ilmenite-type CdO3Sn; LDA; cell parameter a 5.450 Å; c-axis length 14.79 Å; density 7.311 g/cc; mean NN distance 2.077 Å; shortest Sn–X distance (X in the first shell) 2.045 Å; d_max from Sn to its first coordination shell 2.108 Å [expt.: a = 5.453, c = 14.96 Å; CdO3Sn (perovskite type, Pnma): density = 7.615 g/cm³ (X-ray cell volume)]